Simulation summary

## MnCrIn2O6 (P1, triclinic), sulfur-for-oxygen substitution (S_O) (site 4 of 6), 1 out of 18
HISS results
calculated maximum gap around the Fermi energy: 3.020 eV
calculated HOMO-LUMO gap: 3.020 eV
M_tot per cell: 21 μ_B
highest spin magnetic moment among all atomic sites: 3.528 μ_B

## MgAl2GeN4 (Pm), S substituting for N (next to 1 Al, 1 Ge and 2 Mg), 1 in 16
HSE06 results
calculated maximum gap around the Fermi energy: 1.611 eV
calculated HOMO-LUMO gap: 0.758 eV
M_tot per cell: 1 μ_B
highest spin magnetic moment among all atomic sites: 0.137 μ_B

## Zn4P6N12S (I-43m)
RS-DDH results
calculated maximum gap around the Fermi energy: 6.452 eV
calculated HOMO-LUMO gap: 6.452 eV

## RhAsP (P1, triclinic), neutral rhodium-on-phosphorus antisite defect (Rh_P) (site 2 of 2), 36-atom simulation cell
B3PW91 results
calculated maximum gap around the Fermi energy: 1.130 eV
calculated HOMO-LUMO gap: 1.130 eV

## C3N (Cmmm, orthorhombic)
r²SCAN0 results
remark: doubtful: the k-mesh, or the interpolation on it, may be too coarse
calculated maximum gap around the Fermi energy: 0.507 eV
calculated HOMO-LUMO gap: 0.507 eV

## ZnAs2 (P21/c)
N12 results
calculated maximum gap around the Fermi energy: 0.302 eV
calculated HOMO-LUMO gap: 0.302 eV
lab value: band gap 1.05 eV (monoclinic, exciton optical spectroscopy)

## LuYS3 (Cmcm, orthorhombic)
HSE06 results
calculated maximum gap around the Fermi energy: 1.565 eV
calculated HOMO-LUMO gap: 1.565 eV

## wurtzite GaAs (P6_3mc, hexagonal), lithium-for-gallium substitution (Li_Ga), 1 out of 18
HSE06 results
calculated maximum gap around the Fermi energy: 1.211 eV
calculated HOMO-LUMO gap: 0.000 eV
lab value: undoped GaAs (F-43m): band gap 1.43 eV (bulk)

## LiScSi2O6 (C2/c)
PBEsol results
calculated maximum gap around the Fermi energy: 5.073 eV
calculated HOMO-LUMO gap: 5.073 eV

## ZnSiPAs (I2_12_12_1, orthorhombic), sulfur-for-arsenic substitution (S_As), 1 out of 8
HSE06 results
calculated maximum gap around the Fermi energy: 1.564 eV
calculated HOMO-LUMO gap: 0.000 eV

## PbUO4 (Pbcm, orthorhombic)
PBEsol0 results
calculated maximum gap around the Fermi energy: 3.907 eV
calculated HOMO-LUMO gap: 3.907 eV

## Cr2Si2O7 (C2/m, monoclinic), neutral oxygen vacancy (V_O) (site 3 of 3), 33-atom simulation cell
BEEF-vdW results
remark: not the ground state
calculated maximum gap around the Fermi energy: 0.997 eV
calculated HOMO-LUMO gap: 0.997 eV